First-principles data

| Crystal | Space group | System | Functional | Remark | Result | experiment |
|---|---|---|---|---|---|---|
| CaCu4In | F-43m | - | r²SCAN | not checked against measurements | λ_ep 0.348; transport EPC constant λ_tr 0.345; logarithmic average phonon frequency ω_log 14.2 meV | - |
| tetragonal MoSi₂ | - | - | r²SCAN + spin-orbit coupling | not checked against measurements | λ_ep 0.0885; transport electron-phonon coupling constant λ_tr along a 0.0866; c-axis transport electron–phonon coupling constant 0.0828; logarithmic average phonon frequency ω_log 31.4 meV | - |
| SrNi₃Ge₂ | P6₃/mmc | - | RPBE | not checked against measurements | λ_ep 0.280; transport electron-phonon coupling constant λ_tr along a 0.285; c-axis transport electron–phonon coupling constant 0.300; logarithmic average phonon frequency ω_log 11.8 meV | - |
| SrAu₅ | P6/mmm | - | r²SCAN | not checked against measurements | λ_ep 0.496; transport electron-phonon coupling constant λ_tr along a 0.534; c-axis transport electron–phonon coupling constant 0.468; logarithmic average phonon frequency ω_log 5.95 meV | - |
| Cu₂As | P4/nmm | - | r²SCAN | not checked against measurements | λ_ep 0.429; transport electron-phonon coupling constant λ_tr along a 0.491; c-axis transport electron–phonon coupling constant 0.417; logarithmic average phonon frequency ω_log 11.3 meV | - |
| epsilon1-Cu3Ge | Pmmn | with the a axis shorter than b | r²SCAN | not checked against measurements | λ_ep 0.309; transport electron-phonon coupling constant λ_tr along a 0.324; λ_tr (∥ b) 0.328; c-axis transport electron–phonon coupling constant 0.336; logarithmic average phonon frequency ω_log 14.8 meV | - |
| NaCl-type SnAs | - | - | GGA-PBEsol | not checked against measurements; the phonons aren't converged | λ_ep 0.467; transport EPC constant λ_tr 0.515; logarithmic average phonon frequency ω_log 13.7 meV | electron–phonon coupling constant 0.66 (single crystal, by McMillan's formula, inverted McMillan equation from Tc and calorimetric Debye temperature) |
| LuNi₄B | P6/mmm | - | RPBE | not checked against measurements | λ_ep 0.210; transport electron-phonon coupling constant λ_tr along a 0.197; c-axis transport electron–phonon coupling constant 0.212; logarithmic average phonon frequency ω_log 17.4 meV | - |
| β′-AuZn | - | - | r²SCAN | not checked against measurements; the phonons aren't converged; the lattice has imaginary phonons at 295 K in one or more functionals | λ_ep 0.752; transport EPC constant λ_tr 0.942; logarithmic average phonon frequency ω_log 4.59 meV | - |
| CsCl-type RhAl | - | - | r²SCAN + spin-orbit coupling | not checked against measurements | λ_ep 0.116; transport EPC constant λ_tr 0.101; logarithmic average phonon frequency ω_log 21.2 meV | - |
| CrB-type YSi | Cmcm | - | r²SCAN | not checked against measurements | λ_ep 0.267; transport electron-phonon coupling constant λ_tr along a 0.288; λ_tr (∥ b) 0.278; c-axis transport electron–phonon coupling constant 0.336; logarithmic average phonon frequency ω_log 22.4 meV | - |
| ZrNi₂Si₂ | I4/mmm | - | r²SCAN | not checked against measurements | λ_ep 0.299; transport electron-phonon coupling constant λ_tr along a 0.326; c-axis transport electron–phonon coupling constant 0.334; logarithmic average phonon frequency ω_log 21.5 meV | - |
| Au | - | - | RPBE | not checked against measurements | λ_ep 0.218; transport EPC constant λ_tr 0.214; logarithmic average phonon frequency ω_log 8.09 meV | electron–phonon coupling constant 0.13 (femtosecond pump-probe reflectivity) |
| Ti3AlC2 | P63/mmc | - | r²SCAN | not checked against measurements | λ_ep 0.199; transport electron-phonon coupling constant λ_tr along a 0.208; c-axis transport electron–phonon coupling constant 0.202; logarithmic average phonon frequency ω_log 37.2 meV | - |
| V₃B₄ | Immm | - | GGA-PBEsol | not checked against measurements | λ_ep 0.258; transport electron-phonon coupling constant λ_tr along a 0.258; λ_tr (∥ b) 0.269; c-axis transport electron–phonon coupling constant 0.276; logarithmic average phonon frequency ω_log 43.5 meV | - |
| Ti₂SnC MAX phase | - | - | r²SCAN + spin-orbit coupling | not checked against measurements | λ_ep 0.266; transport electron-phonon coupling constant λ_tr along a 0.301; c-axis transport electron–phonon coupling constant 0.300; logarithmic average phonon frequency ω_log 28.7 meV | - |